| formula | space group | system | method | remark | volume [Å³/atom] | experiment |
|---|---|---|---|---|---|---|
| CuNa2AsS4 | I-42m | - | GGA-PBEsol | - | 22 | - |
| Ag2CuPbTe4 | I-42m | - | r2SCAN meta-GGA | - | 32 | - |
| FeNi4Ge3 (iron nickel germanide) | P4/mmm | - | HSE06 hybrid DFT | doubtful | 12 | - |
| GaB2 (gallium boride) | P6/mmm | - | r2SCAN-L | - | 9 | - |
| CdO (cadmium oxide) | P3m1 | - | vdW-DF-cx | - | 16 | CdO (Fm-3m): volume 12.94 Å³/atom (diffraction) |
| SrCu2O3 | Pmmn | -1% uniaxial strain along [001] | HSE06 hybrid DFT | - | 13 | - |
| LaCu2Zn2 intermetallic | I4/mmm | (110) biaxial strain, ε = +1% | r2SCAN+D3(BJ) | - | 18 | - |
| Sr2Li2HfSe5 (strontium lithium hafnium selenide) | C2/m | (001) biaxial strain, ε = -1.5% | PET-OMAD-S (machine-learned potential) | - | 23 | - |
| Sn3S2Se | Cmcm | - | PET-OMAD-S (machine-learned potential) | - | 25 | - |
| Nb3B4 (niobium boride) | Immm | - | HSE06 hybrid DFT | - | 10 | volume 10.97 Å³/atom (diffraction) |
| HfSn2S6 | R-3 | at 2 GPa | HSE06+D3(BJ) | - | 21 | - |
| AgCu2Cl4 (silver copper chloride) | I-4 | - | PET-OMat-S (machine-learned potential) | - | 25 | - |
| Ta2RhPd intermetallic | P4/mmm | - | GGA-PBEsol | - | 16 | - |
| NbNiCuAl intermetallic | P63mc | - | r2SCAN meta-GGA | - | 14 | - |
| ordered Sn0.5Ge0.5 | Pmna | uniaxially strained by +2% along [010] | GFN1-xTB (tight binding) | - | 28 | - |
| LaNiO2 | P4/mmm | -2.4% biaxial strain in the (001) plane | LDA+U | doubtful | 12 | - |
| LiCu3TiTe4 (lithium copper titanium telluride) | P-43m | (111) biaxial strain, ε = +3% | PET-MAD-S 1.6 (machine-learned potential) | - | 26 | - |
| V6AgNi intermetallic | Pm-3 | - | HSE06 hybrid DFT | - | 13 | - |
| LiNa2SbSe4 | I-4 | - | GGA-PBEsol | doubtful: it relaxed to a cell whose proportions differ from the given one's by over 8% | 27 | - |
| K3Cd2Cl7 (potassium cadmium chloride) | I4/mmm | - | HSE06 hybrid DFT | - | 30 | - |
| Cd6SeTe5 | P3m1 | - | DFT-LDA | - | 33 | - |
| AgBiS (silver bismuth sulfide) | Pnma | - | PET-OMat-S (machine-learned potential) | - | 29 | - |
| VAgGa intermetallic | P4/nmm | - | GGA-PBEsol | - | 15 | - |
| AuNaGeSe2 | P2/c | - | MACE-MPA-0 (machine-learned potential) | - | 27 | - |
| Y2MgGeO6 | R-3 | - | MS1 | - | 11 | - |
| Ga4C3 (gallium carbide) | R-3m | (0001) biaxial strain, ε = +1.6% | HISS | - | 12 | - |
| Sr2CdC3N6 | C2/m | - | DFT-LDA | - | 15 | - |
| monoclinic barium carbonate | - | P = 12 GPa | MACE-MPA-0 (machine-learned potential) | - | 12 | BaCO3 (Pnma) at ambient pressure: volume 15.19 Å³/atom (diffraction) |
| Zr2N2Se | P63/mmc | P = 12 GPa | SevenNet-0 (machine-learned potential) | - | 15 | - |
| InCu intermetallic | Pmma | - | HSE12 | - | 18 | - |
| CsAgC2 (cesium silver carbide) | C2/m | - | PET-OMAD-S (machine-learned potential) | - | 29 | - |
| Si6GeCSn4 | C2 | (001) biaxial strain, ε = +1.2% | PET-MAD-S 1.6 (machine-learned potential) | - | 23 | - |